Simulation summary

With MACE-MPA-0+D3(BJ) (machine-learned potential), we obtain for Sc2GaAlO6 [R3] (remark: without LO-TO splitting) an ω_max(Γ) of 671 cm⁻¹.

Calculations on Pt2Si3 [P63/mmc] (+2.4% biaxial strain in the (0001) plane) with PET-MAD-S 1.6 (machine-learned potential) (remark: without LO-TO splitting) yield an ω_max(Γ) of 333 cm⁻¹.

Calculations on Ge1 O4 Si1 [I4̄m2, no. 119] with GGA-PBEsol (remark: without LO-TO splitting) yield an ω_max(Γ) of 863 cm⁻¹.

With PET-OMat-S (machine-learned potential), we obtain for B3 C3 La1 [R3m, no. 160] (remark: doubtful: it relaxed to a cell whose proportions differ from the given one's by over 8%; without LO-TO splitting) an ω_max(Γ) of 1195 cm⁻¹.

Calculations on Au4 Bi1 In7 [Amm2, no. 38] with RPBE (remark: without LO-TO splitting) yield an ω_max(Γ) of 132 cm⁻¹.

With GGA-PBE, we obtain for Al4 As1 P3 [R3m, no. 160] (+6.75% [11̄00]/[0001] shear strain) (remark: without LO-TO splitting) an ω_max(Γ) of 445 cm⁻¹.

With GGA-PBEsol, we obtain for NaO3Cl [P213] (remark: without LO-TO splitting) an ω_max(Γ) of 943 cm⁻¹. As measured, NaO3Cl (P213) has a highest zone-centre phonon of 984 cm⁻¹ (Raman).

Calculations on Ga1 In1 S1 Se1 [P6̄m2, no. 187] (-3% [11̄00] uniaxial strain) with PBE+D3(BJ) (remark: without LO-TO splitting) yield an ω_max(Γ) of 325 cm⁻¹.

With r²SCAN, we obtain for CsCl-type VRu (remark: without LO-TO splitting) an ω_max(Γ) of 69 cm⁻¹.

With GGA-PBE, we obtain for Bi1 Li6 Na1 O6 [R3̄m, no. 166] (remark: without LO-TO splitting) an ω_max(Γ) of 572 cm⁻¹.

With PET-OMat-S (machine-learned potential), we obtain for SrEuMg4Sb4 [P2/m] (remark: without LO-TO splitting) an ω_max(Γ) of 252 cm⁻¹.

Calculations on In4 S1 Se2 Te1 [Cm, no. 8] with PET-OMat-S (machine-learned potential) (remark: without LO-TO splitting) yield an ω_max(Γ) of 284 cm⁻¹.